Within SOGGA, Ca2ScTaO6 (calcium scandium tantalum oxide) (P4/mmm, #123) is found to have an elastic constant C33 of 373.7 GPa, an elastic constant C44 of 70.42 GPa, a Poisson's ratio (Hill average) of 0.268, a longitudinal speed of sound in a polycrystal of 7.470 km/s, a transverse speed of sound in a polycrystal of 4.203 km/s and an elastic Debye temperature of 595.7 K.
zinc-blende ZnS (F-43m, #216) (+6.75% shear, axes [110] and [001]) was studied in Stillinger-Weber (force field), where its energy relative to the unstrained cell equals 7.853 meV/atom and its shear stress equals 2.141 GPa.
Within M06-2X, MgCdZn2O4 (magnesium cadmium zinc oxide) (I-4m2, #119) (biaxially strained by +3% in the (001) plane) is found to have a calculated smallest direct gap of 7.051 eV.
Within r²SCAN+D3(BJ), TiHf4S6Se4 (P3m1, #156) is found to have a volume of 22.9 Å³/atom.
Within HSE12s, SrLaAu2P2 (P-3m1) is found to have a volume of 22.8 Å³/atom.
Within r²SCAN+D4, GaAuSe2O8 (C2/m, #12) (remark: without LO-TO splitting) is found to have a top optical phonon of 933 cm-1.
La2SrS2F4 (I4/mmm, #139) (biaxially strained by +0.5% in the (001) plane) was studied in HISS+SOC, where its volume equals 18.1 Å³/atom.
Within DFT-r2SCAN, intermetallic Ca3MgCu2 (P4/mmm, #123) is found to have a lattice constant a of 3.558 Å, a lattice constant c of 11.88 Å, a density of 3.000 g/cm³, a mean distance to the nearest neighbour of 3.128 Å, a shortest distance from Ca to its first shell of neighbours of 3.044 Å and a longest distance from Ca to its first shell of neighbours of 3.084 Å.
ordered Al0.75In0.25Se (Pm-3m, #221) was studied in DFT-r2SCAN, where its volume equals 21.6 Å³/atom.
RbCsGeBrCl3 (Imm2, #44) was studied in PET-MAD-S 1.6 (machine-learned potential) (remark: doubtful: the cell and its end members may not have kept one structure), where its energy of mixing from CsRbGeBr4 and CsRbGeCl4 in the I4mm structure equals 14.24 meV/atom.
Within SG4, K3H2F (Immm, #71) (pressurized to 4.5 GPa) is found to have a lowest optical phonon at the zone centre (negative if imaginary) of 109.3 cm⁻¹, a mean electronic relative permittivity of 2.616 and a long-wavelength refractive index (mean over directions) of 1.617.
Within DFT-HSE06, PtSnSb (platinum tin antimonide) (Pmn21, #31) (remark: doubtful: it includes the strain energy of another functional's geometry) is found to have an energy of formation of -0.56 eV/atom.
Within SG4, Ag2InGa (P4/mmm) (on the lattice of Mg2InGa) is found to have a density of states within about 0.2 eV of the Fermi level of 0.396 states/eV per atom.
intermetallic YV2Ga2 (I4/mmm, #139) was studied in DFT-HSE06, where its lowest optical phonon at the zone centre (negative if imaginary) equals 138.5 cm⁻¹.
ordered Sn0.75Ge0.25O2 (Pmmm, #47) was studied in evGW@r²SCAN, where its calculated band gap equals 3.41 eV.
ScCd2BiO6 (scandium cadmium bismuth oxide) (R3, #146) (same cell size and shape as ScZn2BiO6) was studied in DFT-r2SCAN, where its calculated smallest direct gap equals 2.296 eV.
Within MS0, Pd2Cl5F3 (Cm, #8) is found to have a calculated band gap of 0.75 eV.
Within DFT-PBEsol, sodium diselenide (NaSe) (P-1, #2) (remark: without LO-TO splitting) is found to have a top optical phonon of 218 cm-1.
tin dioxide (SnO2) (Pbca, #61) (biaxially strained by +0.5% in the (001) plane) was studied in CAM-B3LYP (remark: doubtful: this method may have relaxed the cell to another structure than the given one; without LO-TO splitting), where its top optical phonon equals 746 cm-1. Experimentally, unstrained SnO2 (rutile, P42/mnm) has a highest zone-centre phonon of 779.2 cm⁻¹ (powder, Raman).
Within DFT-HSE06, intermetallic Ta2IrCo3 (R-3m, #166) (remark: doubtful: the cells may be in different spin or electronic states, so their differences needn't come from the stated change; without LO-TO splitting) is found to have a top optical phonon of 386 cm-1.
Within DFT-r2SCAN, CsLaTe2 (cesium lanthanum telluride) (R3m, #160) is found to have a calculated band gap of 2.10 eV.
Lu2In3Ga3N8 (lutetium indium gallium nitride) (P3m1, #156) was studied in DFT (LDA) (remark: doubtful: it includes the strain energy of another functional's geometry), where its energy of formation equals -0.72 eV/atom.
SrMg2P2 (strontium magnesium phosphide) (P-3m1, #164) was studied in DFT-HSE06, where its calculated band gap equals 2.14 eV.
SnSrSeO6 (P312, #149) (same cell size and shape as CaSnSeO6) was studied in DFT-PBEsol, where its lowest optical phonon at the zone centre (negative if imaginary) equals 94.48 cm⁻¹, its mean electronic relative permittivity equals 3.704, its long-wavelength refractive index (mean over directions) equals 1.924 and its birefringence (extraordinary less ordinary index) equals -0.186.
Within DFT-PBEsol, TaNiAl (P-6m2) (on the lattice of TaNiGa) is found to have a net moment of 0.00 μB/atom.
SnB2O3H2 (P31m, #157) (same cell size and shape as SnB2O3F2) was studied in DFT-HSE06, where its calculated smallest direct gap equals 5.315 eV.
BaSrCa2S8 (barium strontium calcium sulfide) (P2, #3) was studied in SOGGA, where its bulk modulus equals 45 GPa.
Within DFT-HSE06, IrCuSiS4 (Imma, #74) is found to have a calculated band gap of 2.05 eV.
Ti2CrN (R-3m) (on the lattice of Zr2CrN) was studied in DFT-r2SCAN, where its density of states within about 0.2 eV of the Fermi level equals 0.777 states/eV per atom, its mean Fermi velocity equals 2.374 10⁵ m/s, its spin polarisation near the Fermi level equals 5.87 % and its largest spin moment on one atom equals 4.362 μB.
lead dioxide (PbO2) (I4/m, #87) (uniaxial [110] strain of -3%) was studied in DFT-PBEsol (remark: without LO-TO splitting), where its top optical phonon equals 604 cm-1. In the lab, unstrained PbO2 (P42/mnm) shows a highest zone-centre phonon of 653 cm⁻¹ (Raman).
titanium triselenide (TiSe3) (P21/m, #11) was studied in vdW-DF3-opt2, where its density of states within about 0.4 eV of the Fermi level equals 0.202 states/eV per atom.
MoWSSe3 (P3m1, #156) was studied in GFN1-xTB (tight binding) (remark: doubtful: it relaxed to a cell whose proportions differ from the given one's by over 8%), where its lowest optical phonon at the zone centre (negative if imaginary) equals 22.11 cm⁻¹.